zinc-blende Si0.5Ge0.5 was studied in LDA, where its computed band gap equals 0.45 eV. Experimentally, Si0.5Ge0.5 (alloy, amorphous) has an optical gap of 1.45 eV (film, hydrogenated a-Si,Ge:H, about 50 at.% Ge, glow discharge, Tauc plot).
orthorhombic ordered MoS1.5Se0.5 (space group Pmc21) was studied in PBE+D3(BJ), where its computed band gap equals 0.71 eV. In experiments on MoS1.5Se0.5 (alloy, P63/mmc), the optical gap is 1.79 eV (1 layer, photoluminescence).
tetragonal Ba2IrO4 (space group I4/mmm) was studied in r²SCAN, where its computed band gap equals 0.00 eV. In experiments on Ba2IrO4 (I4/mmm), the band gap is 0.11 eV (film, 295 K, optical absorption edge).
Within vdW-DF2, Ba2BiTaO6 (space group R-3) (-2% biaxial strain in the (0001) plane) is found to have a computed band gap of 2.73 eV. Experiment gives Ba2BiTaO6 (R-3) a band gap of 3.2 eV (film, 40 nm, optical absorption).
rhombohedral Sc2InAlN4 (space group R-3m) was studied in GGA-PBEsol, where its computed band gap equals 1.32 eV.
Within GGA-PBE, hexagonal FeIr2Ni (space group P-6m2) (on the lattice of FeCo2Ni) is found to have a computed band gap of 0.00 eV.
trigonal PbSi5C5Sn (space group P3m1) was studied in r²SCAN, where its computed band gap equals 0.00 eV.
wurtzite MgTe (+2.4% biaxial strain in the (0001) plane, other dimensions held) was studied in PBE0@PBE, where its computed band gap equals 3.65 eV. Experiment gives unstrained MgTe (β, wurtzite, P63mc) a band gap of 3.49 eV (direct).